Computed values

cubic Hg (space group Pm-3m, #221) / r²SCAN / volume 27.2 Å³ per atom; vs measured: Hg (P21/c): volume = 45.13 Å³/atom (diffraction)
rhombohedral CaF6Mo (space group R-3, #148) / r2SCAN+U (remark: the magnetic order is undecided) / net magnetic moment μ 0.25 μB per atom
monoclinic Al2O8PV (space group C2, #5) / HSE / net magnetic moment μ 0.00 μB per atom
orthorhombic O3RuY (space group Cmcm, #63) / r²SCAN / maximum local moment m_max 0.60 Bohr magnetons / magnetisation μ0M 0.00 T / energy of the lowest non-ferromagnetic order relative to the ferromagnetic state -43.8 meV per magnetic atom; vs measured: O3RuY (Pnma): ordered moment = 0.33 μB (for Ru, 1.7 K, neutron powder diffraction)
tetragonal FeMn2Pt4Zr (space group I4/mmm, #139) / r²SCAN / formation enthalpy -0.76 eV/atom
hexagonal Ni2Sn5Sr12 (space group P-6, #174) / r²SCAN / volume 35.8 Å³ per atom
perovskite BaS3U / r²SCAN / formation enthalpy -2.13 eV/atom
tetragonal AgCs2F6Zn (space group P4_2/mnm, #136) / r²SCAN (remark: the magnetic order is undecided) / net magnetic moment μ 0.00 μB per atom
orthorhombic Cu3GaK2Te4 (space group C222, #21) / r²SCAN / formation enthalpy -0.54 eV/atom
cubic IrReV2 (space group Fm-3m, #225) / r²SCAN / compression modulus 276 GPa
tetragonal LaNaS4 (space group P4/nbm, #125) / r²SCAN / net magnetic moment μ 0.00 μB per atom
monoclinic Mn4O5V (space group P2_1/m, #11) / r2SCAN+U / net magnetic moment μ 0.00 μB per atom
Ra3Tm4O9 (space group R-3) / HSE (remark: 4f levels left out) / computed band gap 4.72 eV
ZnNi2O4 (space group I41/amd) / r²SCAN / formation enthalpy -1.27 eV/atom
Al3O3(BO3) (space group P-3) / r2SCAN+rVV10 / formation enthalpy -3.10 eV/atom
BaPtPb3 (space group I4mm) / r²SCAN / net magnetic moment μ 0.00 μB per atom
orthorhombic BaCs4S3 (space group Cmcm, #63) / GGA-PBE / calculated density 2.91 g/cc / E_compound − E_competing phases 113 meV/atom / atomization energy per atom 2.93 eV/atom
orthorhombic BBa2InSe5 (space group Pmm2, #25) / r²SCAN / calculated density 4.79 g/cc / E_compound − E_competing phases 90 meV/atom / atomization energy per atom 4.10 eV/atom
rhombohedral Cl6RbSb (space group R-3, #148) / GGA-PBE / volume 33.7 Å³ per atom
Cs2AgBi (space group Cmcm) / HSE / computed Eg^dir 1.46 eV
hexagonal Ge3SiU5 (space group P6_3/mcm, #193) / GGA-PBE / maximum local moment m_max 1.26 Bohr magnetons / magnetisation μ0M 0.00 T / magnitude of the spin polarization at the Fermi level 0.0 % / energy of the lowest non-ferromagnetic order relative to the ferromagnetic state -16 meV per magnetic atom
hexagonal IrLiP2 (space group P6_3/mmc, #194) / r²SCAN / volume 13.8 Å³ per atom
CsAgCl2 (space group R-3m) / r²SCAN / formation enthalpy -1.40 eV/atom
α-KNO3 (space group Pnma, #62) / r²SCAN / calculated density 2.16 g/cc / E_compound − E_competing phases -271 meV/atom / atomization energy per atom 3.89 eV/atom; vs measured: density = 2.109 g/cm³ (specific gravity), cohesive energy = 1804.1 kJ/mol (enthalpy of atomisation at 298 K)